DFT results

As measured, FeBaF4 (Cmc21) has an ordered moment of 4.2 μB (for Fe). With RPBE, we obtain for FeBaF₄ (Cmc2₁) a spin moment of Fe of 3.32 μB. Calculations on 9R-RuBaO₃ (R3̄m) with r2SCAN+D3 yield a formation energy of -2.1 eV/atom. With vdW-DF-cx, we obtain for MnBr₂ (P3̄m1) a volume of 26 Å³/atom. As measured, Bi7O5F11 (C2) has a band gap of 4.05 eV (UV-vis diffuse reflectance). With r2SCANh, we obtain for Bi7O5F11 (C2) a computed least direct gap of 5.31 eV. In experiments on ZnF2 (P42/mnm), the formation enthalpy is -764 kJ/mol (298 K). With HSE06, we obtain for rutile ZnF₂ (P4₂/mnm) a formation energy of -2.5 eV/atom. Measurements on AlNi3 (Pm-3m) find a Debye temperature of 462 K (from elastic constants, from measured elastic constants). Calculations on L12 AlNi₃ with PBE0 yield a Debye temperature of 515 K. With vdW-DF3-opt2, we obtain for HfAu2 (I4/mmm) a net magnetic moment of 0.0 μB/atom. In the lab, GaMo3 (Pm-3n) shows a volume of 15.06 Å³/atom (65 K, diffraction). Calculations on A15 GaMo₃ with HSE06 yield a volume of 15 Å³/atom. In experiments on GeS2 (Fdd2), a = 11.66, b = 22.34, c = 6.86 Å (diffraction, on the paper's own axes). With r2SCAN+rVV10, we obtain for low-temperature GeS₂ (Fdd2) a lattice constant a of 11.761 Å, a lattice constant b of 22.524 Å and a lattice constant c of 6.886 Å. Measurements on BaSO4 (Pnma) find a static permittivity of 7.7 (barite, single crystal, principal axis 3). With r2SCAN+D3, we obtain for barite (BaSO₄) a static dielectric constant of 10. In the lab, SiAs2 (Pa-3) shows a volume of 18.21 Å³/atom (diffraction). With BEEF-vdW, we obtain for pyrite-type SiAs2 (Pa-3) a volume of 19 Å³/atom. With r2SCAN+D4, we obtain for Rh₃Hf (Pm3̄m) a formation energy of -0.8 eV/atom. In experiments on ScCl3 (R-3), the volume is 26.11 Å³/atom (293 K, diffraction). With vdW-DF3-opt2, we obtain for ScCl3 (R-3) a volume of 25 Å³/atom. With HSE06, we obtain for CaTaO2N (Pmc21) a formation energy of -2.5 eV/atom. Measurements on Pt2Ho (Fd-3m) find a volume of 18.19 Å³/atom (diffraction). With optB86b-vdW, we obtain for C15 Pt₂Ho a volume of 18 Å³/atom. Calculations on orthorhombic bixbyite Mn₂O₃ with PBE (remark: in its own antiferromagnetic order) yield a net magnetic moment of 0.0 μB/atom. As measured, GaNi (Pm-3m) has a volume of 12.09 Å³/atom (diffraction). With r2SCAN0, we obtain for B2 GaNi a volume of 12 Å³/atom. Experiment gives Pd (Fm-3m) a bulk modulus of 180.8 GPa (298 K, isothermal). Calculations on Pd (Fm-3m) with r2SCAN yield a bulk modulus of 182 GPa. As measured, TiCo (Pm-3m) has a shear modulus of 54 GPa, a Young's modulus of 143 GPa, a C11 of 203 GPa (rectangular parallelepiped resonance) and a C12 of 129 GPa (rectangular parallelepiped resonance). With RPBE, we obtain for B2 TiCo (Pm-3m) an isotropic shear modulus of 68.4 GPa, an isotropic Young's modulus of 179 GPa, an isotropic Poisson's ratio of 0.306, an elastic constant C11 of 245 GPa, an elastic constant C12 of 108 GPa and an elastic constant C13 of 108 GPa. Calculations on inverse Heusler CoFe₂Si with LAK yield a formation energy of -0.1 eV/atom. Experiment gives CuCl (F-43m) a static permittivity of 8.3 (zincblende, constant strain). With revPBE, we obtain for gamma-CuCl a static dielectric constant of 11. With B3LYP, we obtain for AlTa₂C MAX phase a volume of 15 Å³/atom. With r2SCANh, we obtain for monoclinic WZnO₄ (remark: the highest polar mode's) a TO phonon at Γ of 880 cm⁻¹. Calculations on hexagonal Pd2Ge (P-62m) with rev-vdW-DF2 yield a net magnetic moment of 0.0 μB/atom. When RuSr2O4 (I4/mmm) is measured, the Debye temperature is 465 K (300 K, from elastic constants by resonant ultrasound spectroscopy). Calculations on layered perovskite RuSr₂O₄ (I4/mmm) with AM05 yield a longitudinal speed of sound of 6.24 km/s, a transverse speed of sound of 3.31 km/s and a Debye temperature of 462 K. In experiments on FeNaCs2Cl6 (Fm-3m), the band gap is 2.07 eV. With G0W0 from HSE06, we obtain for double perovskite FeNaCs₂Cl₆ (Fm3̄m) (on the r2SCAN+U+rVV10 structure) a computed band gap of 4.8 eV. In the lab, TbN (Fm-3m) shows a formation enthalpy of -332 kJ/mol (rock salt). With vdW-DF-cx, we obtain for TbN (Fm3̄m) a formation energy of -1.9 eV/atom. Experimentally, NaSbS2 (P-1) has a volume of 23.95 Å³/atom (diffraction). Calculations on alpha-NaSbS₂ with r2SCAN+D3 yield a volume of 23 Å³/atom. With r2SCAN0, we obtain for scheelite GdLiF₄ a computed band gap of 11.4 eV. In experiments on Ti (P63/mmc), the shear modulus is 45 GPa, the Young's modulus is 117 GPa (hcp), the Poisson's ratio is 0.35 (298 K), the C11 is 160 GPa (single crystal), the C12 is 92 GPa (hcp) and the C13 is 66 GPa (single crystal). With PBE, we obtain for alpha-Ti an isotropic shear modulus of 47.6 GPa, an isotropic Young's modulus of 125 GPa, an isotropic Poisson's ratio of 0.314, an elastic constant C11 of 177 GPa, an elastic constant C12 of 81.3 GPa and an elastic constant C13 of 76.0 GPa. In the lab, CsCl (Pm-3m) shows an electronic permittivity of 2.6 (table mostly at 300 K). Calculations on α-CsCl (Pm3̄m) with LDA yield an electronic permittivity of 3.16. With r2SCAN+D4, we obtain for ZnNd₂BaO₅ (I4/mcm) (remark: 4f levels left out) a computed band gap of 3.5 eV.